First-principles data

VNa₃B₆O₁₃ (space group P2₁2₁2₁, #19) by AM05 => V/N 11.1 A^3/atom [experiment: volume = 10.77 Å³/atom (273 K, diffraction)]
caesium sulphate (Cs₂SO₄) (space group Pnma, #62) by r2SCANh => V/N 20.2 A^3/atom [experiment: volume = 20.13 Å³/atom (diffraction)]
YAB (yttrium aluminum borate) by r2SCANh => V/N 8.9 A^3/atom [experiment: volume = 9.02 Å³/atom (diffraction)]
Lu₇CsS₁₁ (space group Cmce, #64) by revPBE => V/N 26.4 A^3/atom [experiment: volume = 25.13 Å³/atom (293 K, diffraction)]
trirutile-type nickel tantalate by optB88-vdW => V/N 11.5 A^3/atom [experiment: volume = 11.33 Å³/atom (diffraction)]
K4Si23 (space group Pm-3n) by vdW-DF-cx => V/N 20.1 A^3/atom [experiment: volume = 20.24 Å³/atom (diffraction)]
B2 YAu (space group Pm-3m) by BLYP => V/N 24.5 A^3/atom [experiment: volume = 22.54 Å³/atom (diffraction)]
EuK₂SiSe₅ (space group P2₁/c, #14) by DFT (PBE) => V/N 29.3 A^3/atom [experiment: volume = 28.44 Å³/atom (171 K, diffraction)]
Cd₁₂Ge₁₇B₈O₅₈ (space group P4̄, #81) by SCAN => V/N 11.1 A^3/atom [experiment: volume = 11.02 Å³/atom (293 K, diffraction)]
Fe₂Ge₃ (space group P4̄c2, #116) by vdW-DF-cx => V/N 13.3 A^3/atom
potassium monoferrite (KFeO₂) (space group Pbca, #61) by HSEsol => V/N 15.2 A^3/atom [experiment: volume = 15.55 Å³/atom (diffraction)]
K2AgVS4 (space group Fddd) by r2SCAN+D4 => V/N 25.7 A^3/atom [experiment: volume = 26.18 Å³/atom (diffraction)]
AuTeI (space group P21/c) by r2SCAN+D4 => V/N 33.5 A^3/atom [experiment: volume = 32.36 Å³/atom (diffraction)]
lorándite TlAsS₂ by AM05 => V/N 26.7 A^3/atom [experiment: volume = 25.76 Å³/atom (diffraction)]
Hf₃Si₂ (space group P4/mbm, #127) by PBE0 => V/N 18.1 A^3/atom
caesium metavanadate (CsVO₃) (space group Pbcm, #57) by SCAN => V/N 19.1 A^3/atom [experiment: volume = 19.11 Å³/atom (diffraction)]
Heusler GaHfPd₂ by LAK => V/N 16.9 A^3/atom
magnesium aluminum oxide spinel by r2SCANh => V/N 9.4 A^3/atom [experiment: volume = 9.42 Å³/atom (diffraction)]
B2 TiNi (space group Pm-3m) by PBE+D3 => V/N 13.1 A^3/atom [experiment: TiNi (P21/m): volume = 13.70 Å³/atom (diffraction)]
KV₂O₁₃I₃ (space group Ima2, #46) by vdW-DF2 => V/N 16.4 A^3/atom [experiment: volume = 15.30 Å³/atom (293 K, diffraction)]
manganese distannide (MnSn₂) (space group I4/mcm, #140) by BEEF-vdW => V/N 21.1 A^3/atom [experiment: volume = 20.13 Å³/atom (diffraction)]
hexagonal phosphorus(V) oxide by r2SCAN meta-GGA => V/N 15.7 A^3/atom [experiment: volume = 14.48 Å³/atom (diffraction)]
FeBiBa₂S₅ (space group Pnma, #62) by PBE+U => V/N 27.6 A^3/atom [experiment: volume = 26.52 Å³/atom (293 K, diffraction)]
potassium wolframate (K₂WO₄) (space group C2/m, #12) by r2SCAN0 => V/N 18.1 A^3/atom [experiment: volume = 18.36 Å³/atom (diffraction)]